{"compound": "TiAgCuAl", "space_group": "F-43m, No. 216", "method": "PET-OMat-S (machine-learned potential)", "atomic volume [Å^3/atom]": 15.3}
{"compound": "SrPbSSe", "space_group": "R3m, No. 160", "method": "PBEsol", "atomic volume [Å^3/atom]": 27.8}
{"compound": "C4F6", "space_group": "R-3m, No. 166", "system": "under an applied pressure of 1.5 GPa", "method": "HSE06+D3", "atomic volume [Å^3/atom]": 12.3}
{"compound": "TaGe2", "space_group": "Pnma, No. 62", "measured": "TaGe2 (P6222): volume 15.79 Å³/atom (diffraction)", "method": "SCAN", "atomic volume [Å^3/atom]": 16.6}